Simulation summary

With r²SCAN+rVV10, we obtain for LaMoO4 (C2/c) a total magnetic moment per atom of 0.00 μ_B/atom.

Calculations on Hf3SnO8 (P-1) with r2SCAN meta-GGA yield a cell volume per atom of 11.6 Å^3/atom.

Calculations on Ca3BN3 (P4/mmm, tetragonal) with r2SCAN meta-GGA yield a bulk modulus of 88 GPa.

Calculations on TeO3 (R-3c) with r²SCAN with the gap of HSE06, with independent particles yield an optical constant k of the film at 532 nm of 0.00 and an optical constant n of the film at a wavelength of 532 nm of 2.16.

Calculations on MnZr2O6 (C2/m, monoclinic) with r²SCAN+U (remark: without scattering by spins) yield an a-axis lattice thermal conductivity κ_lat at 300 K (r2SCAN+U, phonon BTE) of 15.53 W m⁻¹ K⁻¹, a b-axis κL at 300 K from the phonon BTE with r2SCAN+U of 16.78 W m⁻¹ K⁻¹, a c-axis lattice thermal conductivity at 300 K from the Boltzmann transport equation with r2SCAN+U of 12.98 W m⁻¹ K⁻¹, a lattice thermal conductivity along the most conductive direction at 300 K (BTE, r2SCAN+U) of 16.78 W m⁻¹ K⁻¹ and an orientation-averaged κph at 300 K with all elements monoisotopic (Boltzmann transport, r2SCAN with a Hubbard U correction) of 14.96 W m⁻¹ K⁻¹.

Calculations on Mg3ScO4 (Cmmm) with r2SCAN meta-GGA yield a calculated energy gap of 0.00 eV.

Calculations on Hg4Te3S (P-43m, cubic) with HSE06 hybrid DFT yield a formation energy per atom of -0.25 eV per atom.

Calculations on LiBr·H2O (Cmcm) with r2SCAN meta-GGA yield a total magnetic moment per atom of 0.00 μ_B/atom.

Experimentally, GaPO4 (P3121) has a band gap of 7.1 eV. With HSE06 hybrid DFT, we obtain for quartz-type gallium phosphate a calculated direct band gap of 6.83 eV.

With r²SCAN0, we obtain for Ba3(BO3)As (P63/mmc) a calculated energy gap of 3.16 eV.

Calculations on Ba2CuScO4 (P4/mmm, tetragonal) (temperature: 300, carriers: holes, doping: 19) with r²SCAN+U yield a calculated fundamental gap including spin–orbit effects of 2.62 eV.

Calculations on α-calcium digermanide(10-10) surface with r2SCAN meta-GGA yield a surface energy per unit area of 0.77 J m⁻².

Calculations on perovskite strontium cerate with r2SCAN meta-GGA (remark: without LO-TO splitting) yield a maximum zone-center phonon frequency (no LO-TO splitting) of 657 cm^-1.

With r2SCAN meta-GGA, we obtain for Li2HfN2 (P-3m1, trigonal) a lattice thermal conductivity along the a axis at 300 K from the Boltzmann transport equation with r2SCAN of 16.26 W m⁻¹ K⁻¹, a b-axis κl at T = 300 K obtained by solving the BTE with the r²SCAN functional of 16.26 W m⁻¹ K⁻¹, a κL,c(300 K) from DFT (r2SCAN) + phonon BTE of 6.81 W m⁻¹ K⁻¹, a Λ at κ_cum/κL = 0.5 (r2SCAN phonon BTE, 300 K) of 34.9 nm, an isotropic average of the lattice thermal conductivity tensor at 300 K without isotopic disorder (phonon Boltzmann equation, r2SCAN meta-GGA) of 13.29 W m⁻¹ K⁻¹ and a four-phonon scattering fraction for heat-carrying modes at 300 K from the Boltzmann transport equation with r2SCAN of 6.3 %.

Calculations on Ti3Cu2O(211) surface (P4_132, cubic) with r2SCAN meta-GGA yield a surface energy per unit area of 2.04 J m⁻².

With G0W0 from r²SCAN, we obtain for NaAg3HfTe4 (P-43m, cubic) a calculated smallest vertical QP gap minus fundamental QP gap (G₀W₀ without e–h interaction) of 0.41 eV.